Calculated properties

With GGA-PBE, we obtain for InGaS3 (space group C2/m) (under biaxial strain of -1% in the (100) plane) an a-axis length of 17.17 Å, a lattice constant b of 3.760 Å, a cell length c of 7.149 Å, a crystal density of 4.122 g/cm^3, an average nearest-neighbor distance of 2.358 Å and a distance from gallium to the closest atom in its first coordination shell of 2.293 Å.
With PET-MAD-S 1.6+D3(BJ) (machine-learned potential), we obtain for ScInN2 (space group Cm) (-2.25% [010] uniaxial strain) an atomic volume of 12 A^3/atom.
With vdW-DF, we obtain for PbCdSeTe (space group R3m) a calculated smallest valence-to-conduction band gap at the same k-point of 0.881 eV.
Calculations on Ge3Si (space group P-4m2) (+1.5% [100] uniaxial strain) with GGA-PBE (remark: without LO-TO splitting) yield a top zone-centre optical mode of 380 cm⁻¹.
Calculations on PtBiSb (space group R3) with GGA-PBEsol yield a calculated band gap Eg of 0.0 eV.
Calculations on MnFePd3Ni3 (space group Amm2) with LDA yield a magnetic moment of 1.2 μ_B/atom.
Experimentally, unstrained YB2 (P6/mmm) has a volume of 11.98 Å³/atom (diffraction). With PET-OMat-S (machine-learned potential), we obtain for AlB2-type YB2 (under biaxial strain of +1.6% in the (0001) plane) an atomic volume of 12 A^3/atom.
With MACE-MPA-0 (machine-learned potential), we obtain for Zn3SSe2 (space group I-4m2) a B0 of 61 GPa.
Experimentally, Al0.5In0.5P (alloy, F-43m) has a smallest direct gap of 2.61 eV (film, 6e+17 carriers per cm³, p-type cladding layer in laser structure, photoreflectance). With HSE03, we obtain for InAlP2 (space group R3m) (+2.4% uniaxial strain along [11-20], other dimensions held) a calculated band gap Eg of 1.7 eV.
Calculations on MgSnZnO3 (space group P3m1) with GGA-PBEsol yield a calculated band gap Eg of 0.8 eV.
Calculations on TiSnSe4 (space group P-3m1) (+0.5% biaxial strain in the (0001) plane) with PBE+rVV10L yield a DOS near EF (about ±0.2 eV) of 0.219 states/eV per atom.
Calculations on a sheet of BiSbBr6 with LDA yield a CBM depth below vacuum of 4.5 eV.
With HSE06@PBE, we obtain for TaNbSe5 (space group P1) a calculated band gap Eg of 0.8 eV.
Calculations on a sheet of SnGeBi4Se8 with HSE06 yield a calculated smallest valence-to-conduction band gap at the same k-point of 0.492 eV.
Experiment gives unstrained NiPS3 (monoclinic layered honeycomb, C2/m) an ordered moment of 1.05 μB (for Ni, quoted from earlier experiment). Calculations on NiPS3 (space group C2/m) (under biaxial strain of -1% in the (001) plane) with rev-vdW-DF2 yield a hole conductivity effective mass (directional harmonic mean) of 0.738 m_e, a largest atomic spin magnetic moment of 1.025 μB, a strain energy per atom of 2.253 meV per atom and a direction-averaged in-plane stress σip (positive for tension) of -1.885 GPa.
Calculations on Mg5ZnO6 (space group P2/m) (+0.75% shear strain between [001] and [100]) with rigid-ion Morse (force field) yield a strain energy per atom of 0.165 meV per atom and a shearing stress of 0.743 GPa.
With GGA-PBE, we obtain for In3N2Sb (space group I-4m2) (remark: doubtful) an a-axis length of 3.740 Å and a cell length c of 18.52 Å.
Calculations on Na3SbS4 (space group I-43m) (+2.25% shear strain between [001] and [110]) with GGA-PBEsol yield a strain energy per atom of 0.104 meV per atom and a shearing stress of 0.060 GPa.
As measured, Y (P63/mmc) has a volume of 33.01 Å³/atom (diffraction). Calculations on hcp Y (space group P63/mmc) with r²SCAN yield an atomic volume of 33 A^3/atom.
With GGA-PBE, we obtain for NiPtAsI (space group P3m1) (at 4 GPa) an atomic volume of 19 A^3/atom.
With GGA-PBEsol, we obtain for Pb2ZrSnO6 (space group Pmm2) an effective mass of electrons of 0.34 m_e.
Calculations on Sn2GeSiTe8 (space group Pmmm) with GGA-PBEsol yield a formation energy per atom of 0.2 eV per atom.
With WC, we obtain for RuCo4Si10 (space group C2/m) a DOS near EF (about ±0.4 eV) of 0.333 states/eV per atom.
Calculations on CsCu4Se3 (space group P4/mmm) with PET-OMAD-S (machine-learned potential) yield an atomic volume of 20 A^3/atom.
With PET-OMat-S+D3(BJ) (machine-learned potential), we obtain for HfZrSe4 (space group C2/m) (under biaxial strain of +1.5% in the (100) plane) (remark: without LO-TO splitting) a top zone-centre optical mode of 236 cm⁻¹.
With HSE06@PBE, we obtain for SnSi5C6 (space group P3m1) (-3% uniaxial strain along [11-20]) a calculated band gap Eg of 1.2 eV.
Calculations on FeCoB (space group Cm) with LAK yield a DOS near EF (about ±0.4 eV) of 0.470 states/eV per atom, an electron spin polarization in an energy window around EF of -50.31 % and a largest atomic spin magnetic moment of 2.624 μB.
With PET-OMAD-S+D3(BJ) (machine-learned potential), we obtain for In2PAs (space group P-4m2) an atomic volume of 26 A^3/atom.
In experiments on WS2 (R3m), the volume is 17.74 Å³/atom (diffraction). With PBE+D3(BJ), we obtain for WS2 (space group Pmn21) an atomic volume of 18 A^3/atom.
With GGA-PBEsol, we obtain for CdZn2In2O6 (space group R3m) (under biaxial strain of -0.8% in the (11-20) plane) a cell length c of 42.73 Å, a crystal density of 6.414 g/cm^3, an average nearest-neighbor distance of 2.036 Å, a distance from indium to the closest atom in its first coordination shell of 1.996 Å, a longest In–X distance (X = first-shell neighbor) of 2.248 Å and an out-of-plane strain ε⊥ for the (11-20) orientation of 0.928 %.
With r²SCAN, we obtain for Zr2Cd (space group I4/mmm) (lattice parameters set to Zr2Ag values) a DOS near EF (about ±0.2 eV) of 0.987 states/eV per atom and an average vF of 3.460 10⁵ m/s.
With GGA-PBE, we obtain for Cr2CGe MAX phase (space group P63/mmc) a DOS near EF (about ±0.2 eV) of 0.970 states/eV per atom, an electron spin polarization in an energy window around EF of 8.52 % and a largest atomic spin magnetic moment of 0.184 μB.